compound	space group	system	theory	remark	result	experimental value
indium gallium nitride In2Ga3N5	No. 5	-3% uniaxial deformation along [010]	PBEsol	doubtful	mean transverse strain 1.158 %	-
MgZn2	C2/c	-	PBE	-	density 5.050 g/cm³; mean distance to the nearest neighbour 2.797 Å; lattice constant a 8.511 Å; lattice constant b 4.847 Å; lattice constant c 5.839 Å; β of the conventional cell 122.2 °	MgZn2 (η', distorted Ni2In (B8_2) type, P21/m): density = 4.34 g/cm³ (density from lattice constants, precipitate in Al-Zn-Mg alloy, electron diffraction)
W2MoS3Se3	Cm	+1.6% biaxial strain in the (001) plane	GFN1-xTB (tight binding)	-	energy relative to the unstrained cell 3.598 meV/atom; mean in-plane stress, positive in tension 1.905 GPa	-
gallium aluminum selenide GaAlSe3	No. 74	-	PBEsol	-	density 5.189 g/cm³; mean distance to the nearest neighbour 2.445 Å; lattice constant a 6.902 Å; lattice constant b 10.17 Å; lattice constant c 6.087 Å; mean distance from the Se site to its first shell of neighbours 2.528 Å	-
rubidium potassium cadmium fluoride RbKCd2F6	No. 123	constrained to the RbKHg2F6 lattice	HSE06@PBE	-	theoretical band gap 4.96 eV	-
GaAlAsP	No. 25	(010) biaxial strain, ε = -1.2%	r2SCAN	-	longest distance from As to its first shell of neighbours 2.432 Å; strain normal to the (010) plane 0.690 %	-
potassium mercury chloride KHgCl3	No. 221	under an applied pressure of 1 GPa	RPBE	-	density of states within about 0.2 eV of the Fermi level 0.025 states/eV per atom	-
ScGe2SbS5	-	sheet	LAK	doubtful	electron affinity 5.53 eV	-
hafnium zirconium vanadium selenide HfZrVSe6	No. 156	-	LDA	-	theoretical band gap 0.00 eV	-
hafnium titanium selenide Hf2TiSe6	No. 164	-	rev-vdW-DF2	-	volume 23.7 Å³ per atom	-
europium palladium aluminum silicide Eu2Pd5AlSi4	No. 47	-	PBE+U	-	largest spin moment on one atom 6.710 μB	-
Sc2AlN3	C2/c	+0.5% biaxial strain in the (100) plane	PBEsol	-	energy relative to the unstrained cell 0.671 meV/atom; mean in-plane stress, positive in tension 2.581 GPa	-
A15 GaV3	-	-	WC	-	net moment 0.00 μB per atom	-
barium titanium oxide BaTiO3	No. 20	-	rigid-ion Morse (force field)	doubtful	volume 13.3 Å³ per atom	BaTiO3 (R3m): volume = 12.83 Å³/atom (diffraction)
intermetallic TiTa	No. 65	+1.5% uniaxial deformation along [100]	PBEsol	-	volume 17.1 Å³ per atom	-
tantalum titanium tungsten nitride Ta3Ti2WN6	No. 143	+2.4% equibiaxial strain in (0001), other strain components zero	PBE	-	mean distance to the nearest neighbour 2.084 Å; shortest distance from Ta to its first shell of neighbours 2.175 Å; longest distance from Ta to its first shell of neighbours 2.201 Å	-
manganese nickel vanadium oxide MnNiV2O7	No. 5	-	HSE06	not the ground state	net moment 0.64 μB per atom	-
indium chloride InCl	No. 63	ε = +2.4% along [010], all other strain components zero	PBEsol	without LO-TO splitting	top optical phonon 126 cm⁻¹	-
manganese gallium aluminum boride Mn4GaAlB4	No. 12	(010) biaxial strain, ε = +1.5%	PBE	-	net moment 0.18 μB per atom	-
SnGe3Se4	-	sheet, biaxial strain ε_∥ = +1.6%	PBE	doubtful	ionization potential 4.64 eV	-
ScCuNF	No. 156	-	BLYP	-	mean electron mass 0.63 electron masses	-
lutetium tantalum oxide LuTaO4	No. 30	-	SevenNet-l3i5 (machine-learned potential)	-	bulk modulus 130 GPa	-
cadmium tantalum oxide Cd2Ta2O7	No. 227	-	LDA	doubtful: it includes the strain energy of another functional's geometry	energy of formation -2.54 eV per atom	-
CdCa2GeO5	No. 25	shear strain of +3% between the [100] and [001] directions	LAK	-	theoretical band gap 2.09 eV	-
intermetallic RuRh	No. 5	-	PET-OMAD-S (machine-learned potential)	-	volume 13.4 Å³ per atom	-
CuPt-ordered In2PAs	-	(0001) biaxial strain, ε = -1%	PET-OMat-S (machine-learned potential)	-	volume 27.6 Å³ per atom	-
hafnium zirconium sulfide HfZrS4	No. 115	-	vdW-DF	-	volume 21.6 Å³ per atom	-
palladium arsenide PdAs2	No. 15	-	LDA	-	hole mass (harmonic mean over directions) 0.374 m_e; shear modulus (Hill average) 45.84 GPa; Young's modulus (Hill average) 118.7 GPa; Poisson's ratio (Hill average) 0.295; longitudinal speed of sound in a polycrystal 4.585 km/s	-
Ti3VO8	Cm	-3% biaxial strain in the (001) plane	mBJ	-	net moment 0.08 μB per atom	-
cadmium zirconium oxide CdZrO3	No. 161	(10-10) biaxial strain, ε = -0.5%	HSE06@PBE	-	theoretical band gap 4.17 eV	-
indium aluminum oxide InAlO3	No. 194	-	r2SCAN	-	theoretical smallest direct gap 3.334 eV	-
YAl3B2N6	P3m1	-	PBEsol	-	density of states within about 0.4 eV of the Fermi level 0.393 states/eV per atom	-